Computed values

compound, symmetry, functional, volume [Å³/atom], experiment
L12 Pt3Zn, Pm-3m, PBE+rVV10L, 15, volume = 14.75 Å³/atom (diffraction)